Simulation summary

FeB4 (Pnnm), (010) surface, 13.2 Å film / r²SCAN+rVV10 / vacuum work function 5.8 eV
TaNb2 (Fmmm), (001) surface, 21.1 Å film / DFT-PBEsol / vacuum work function 4.6 eV
PtNiGe2, (010)-cut slab, thickness t ≈ 11 Å (ordered-cell indices), Si substitution at the outermost Ge sites / r²SCAN+SOC / vacuum work function 5.0 eV
Ru2Pt (#71), (001) slab, 16.3-Å-thick slab / DFT-PBEsol / vacuum work function 4.4 eV
NiCoSi4 (#166), (11-20) slab, 5.7-Å-thick slab / DFT-PBE / vacuum work function 4.9 eV
Mn2PdNi (#123), (110) slab, 4.1-Å-thick slab / DFT-PBEsol / vacuum work function 4.5 eV
W (tungsten), (110) slab, 6.7-Å-thick slab / DFT-PBEsol / vacuum work function 4.9 eV; vs experimental value: work function = 5.25 eV (bcc, single crystal, (110) face, field emission retarding potential)
rocksalt tantalum carbide (#225), (001) slab, 9.0-Å-thick slab / DFT-PBE / vacuum work function 3.5 eV; vs experimental value: work function = 4.3 eV ((001) face, experiment quoted from Aizawa)
B3Sb2As (#44), (100) slab, 5.4-Å-thick slab / optB86b-vdW / vacuum work function 5.4 eV
Au (gold), (001)-cut slab, film thickness ~12 Å / DFT-PBE / vacuum work function 4.9 eV
alpha-silver(II) fluoride (#61), 2D form, 1-layer-thick film / PBE+D3(BJ) / vacuum work function 7.1 eV
GaAl2 (#12), (100) slab, 7.0-Å-thick slab / DFT (LDA) / vacuum work function 4.0 eV
orthorhombic nickel germanide, (100) slab, 13.3-Å-thick slab / DFT-PBEsol / vacuum work function 4.7 eV
NbP (niobium phosphide) (#109), (110) slab, 5.9-Å-thick slab / DFT-PBEsol / vacuum work function 3.9 eV
α-strontium disilicide, (001) slab, 9.7-Å-thick slab / r²SCAN+D4 / vacuum work function 3.6 eV
Ag (silver), (111) slab, 16.4-Å-thick slab / PBE+D3 / vacuum work function 4.4 eV; vs experimental value: work function = 4.5 eV (single crystal, (111) face, 298 K, UPS secondary electron cutoff)
Ti2GeSi3 (#20), (110) slab, 6.0-Å-thick slab / DFT-PBE / vacuum work function 4.5 eV
AgCuNiSn (#216), (110) slab, 6.7-Å-thick slab / DFT-PBE / vacuum work function 4.6 eV
rammelsbergite (nickel diarsenide), (010) slab, 5.8-Å-thick slab / DFT-PBEsol / vacuum work function 4.6 eV
Co (cobalt) (#227), (001) slab, 7.6-Å-thick slab / DFT (LDA) / vacuum work function 4.8 eV; vs experimental value: Co (P63/mmc): work function = 5 eV (UPS)
WMoSi4, (010)-cut slab, ~8 Å slab cut parallel to {001} of the tetragonal parent structure, with Ge occupying the outermost Si sites / DFT-PBE / vacuum work function 4.4 eV
Zr4CN3 (#12), (010) slab, 6.4-Å-thick slab / DFT-PBE / vacuum work function 3.4 eV
Y3Au2 (P4/mbm), (100) surface, 8.0 Å film / DFT (LDA) / vacuum work function 3.7 eV
Ca, (110) film, about 10 Å thick, with Ba for the outermost Ca / DFT-PBEsol / vacuum work function 2.4 eV